Computed values

Mo2NbTi (Fm-3m) by DFT (PBEsol) → density 8.749 g/cm³, mean distance to the nearest neighbour 2.737 Å, lattice constant a 6.321 Å, mean distance from the Ti site to its 8 nearest neighbours 2.737 Å
Na (Im-3m), at a pressure of 8 GPa by DFT (PBEsol) → bulk modulus 33 GPa; vs experiment: Na (bcc, Im-3m) at ambient pressure: bulk modulus 6.6 GPa (single crystal, 300 K, adiabatic)
CuAu-ordered AlGaN2, +0.5% equibiaxial strain in (001) by PBE+D3 → theoretical band gap 2.75 eV
ScInGaN3 (P3m1), +0.75% biaxial strain in the (0001) plane by BLYP → theoretical smallest direct gap 1.083 eV
AlIn5Sc2 (I4/mmm) by DFT (PBEsol) → formation energy -0.35 eV per atom
zinc-blende LiI (F-43m) by DFT-LDA → birefringence (extraordinary less ordinary index) 0.000
wurtzite GaN (P63mc) by DFT (PBE) → volume 12.2 Å³ per atom; vs experiment: volume 11.52 Å³/atom (diffraction)
AlB2-type B2Nb (P6/mmm), at a pressure of 8 GPa by DFT-LDA → volume 8.7 Å³ per atom
AuCs (Pm-3m) by RPBE+D3 → volume 46.4 Å³ per atom; vs experiment: volume 38.60 Å³/atom (293 K, diffraction)
alpha-Sn (Fd-3m), +1.5% equibiaxial strain in (110) by PW91 → theoretical band gap 0.00 eV; vs experiment: unstrained Sn (α (gray tin), Fd-3m): band gap 0.0 eV (zero-gap)
CNbSi (P4/nmm) by r2SCAN meta-GGA → formation energy -0.11 eV per atom
BAl2P2As (P3m1) by DFT (PBEsol) → volume 18.2 Å³ per atom
CHfNZr (P3m1) by PW91 → formation energy -1.24 eV per atom
hexagonal Li3P (P63/mmc) by DFT (PBEsol) (remark: doubtful) → volume 14.3 Å³ per atom; vs experiment: volume 14.63 Å³/atom (167 K, diffraction)
Cu2MoTi (P4mm) by DFT-LDA → formation energy 0.10 eV per atom
α-Ca, -3% equibiaxial strain in (001) by DFT (PBEsol) → density 1.683 g/cm³, mean distance to the nearest neighbour 3.741 Å, shortest distance from Ca to its first shell of neighbours 3.741 Å, longest distance from Ca to its first shell of neighbours 3.870 Å, strain normal to the (001) plane 3.545 %; vs experiment: unstrained Ca (α, Fm-3m): density 1.55 g/cm³ (300 K)